Formula  Symmetry  System  Functional  Remark  Theoretical bandgap energy [eV]  observed
Pd₃Pt₃Ge₈  P2/m  -  r²SCAN  -  0.00  -
O1-NiO₂  P3̄m1  +3% strain applied along the [0001] axis  HSE06+D3  -  2.76  -
V  Im-3m  +2% biaxial strain in the (111) plane, other dimensions held  r²SCAN  -  0.00  unstrained V (Im-3m): band gap 0 eV (a metal, no gap)
PbS₃  P2₁/m  P = 1.5 GPa  HSE  doubtful  0.35  -
Fe₄Pt₆CoNi  P4/mmm  P = 8 GPa  HSE  -  0.00  -
Mg₂Y₃Sn  P3̄m1  -2.4% biaxial strain parallel to (0001)  HSE  -  0.00  -
Mg3HgSSe3  Pm  -  M06-HF  -  6.87  -
LaZn4Ga2  Cmmm  at 20 GPa  HSE  -  0.00  -
C₄H₇BrINTe₂  Cc  +2% strain applied along the [001] axis  PBE0-1/3  -  4.04  -
ZnSnSb₂  I4̄2d  -3% equibiaxial strain in (110), other strain components zero  HSEsol+SOC  -  0.36  unstrained ZnSnSb2 (chalcopyrite, I-42d): band gap 0.4 eV
Sn₃Ge₂Si₇  Cm  -1.2% strain applied along the [001] axis  GGA-PBEsol  -  0.00  -
C₁₀H₆B₂F₄N₄  C2/m  -  rMS-RPBEl  -  3.96  -
Mn₃Pt  P4̄m2  +1.6% strain applied along the [100] axis  mBEEF  -  0.00  unstrained Mn3Pt (cubic L1_2, Pm-3m): band gap 0 eV (metallic, no gap)
LiZn2GaO4  I-42m  -  r2SCAN0  -  4.59  -
Ge10SiC  Cm  at 4 GPa  HSE  -  0.00  -
Re3Ir  Pm-3m  -1% biaxial strain in the (001) plane  HSE12  -  0.00  -
Nb₃Ru  Pm3̄n  +1% strain applied along the [111] axis  GGA-PBEsol  -  0.00  -
CdGa4As4Se  R3m  -  r²SCAN  -  0.73  -
La₂YIn₃S₆  C2/m  -  LDA  -  1.25  -
Fe₁₄AlSn  Cmmm  -1% biaxial strain parallel to (010)  HSE  -  0.00  -
Ba₂SnTe₃  C2/c  +1.5% equibiaxial strain in (001), other strain components zero  HSE  -  2.35  -
ordered Hf₀.₇₅Zr₀.₂₅O₂  P4̄m2  -  HSE  -  6.08  -
Ba2TaO4  I4/mmm  +1.6% uniaxial strain along [001]  r2SCAN+rVV10  -  0.00  -
Co₃AgCu₂Au₂  R3m  -  HSE  -  0.00  -
Ti2Ru  P-3m1  -  HSE  -  0.00  -
HfNbCGe  P3̄m1  +2.4% biaxial strain parallel to (112̄0)  r²SCAN  -  0.00  -
LiY₂Cu₂  P4/mbm  -  HSE03  -  0.00  -
Co₂Se₃  P2₁/m  +0.5% strain applied along the [001] axis  PBEsol+DMFT  -  0.00  -
RbSc₅Te₈  C2/m  -1% strain applied along the [100] axis  HSE  -  1.09  -
Ni4Pd3  I4/mmm  on the lattice of Ni4Ag3  HSE  -  0.00  -
Ti₄MoGeSi₂  Imm2  +2.4% equibiaxial strain in (001), other strain components zero  HISS  -  0.00  -
Hf₂CS MAX phase  -  -  HSE  -  0.00  -